DFT results

Q: What does SevenNet-l3i5 (machine-learned potential) give for CSi11 [No. 156]?
A: The mean atomic volume is 19 Å3/atom.

Task: estimate the DFT-PBEsol result for HfO6Pb2Zr [No. 107] (at a pressure of 5 GPa).
Answer: mean atomic volume 14 Å3/atom

Task: estimate the PBE+U result for Eu2AgSi3 [Fddd].
Answer: mean atomic volume 23 Å3/atom
Experiment gives Eu2AgSi3 (Fddd) a volume of 22.85 Å³/atom (diffraction).

Q: What does rev-vdW-DF2 give for AlBP2 [No. 189]?
A: The mean atomic volume is 18 Å3/atom.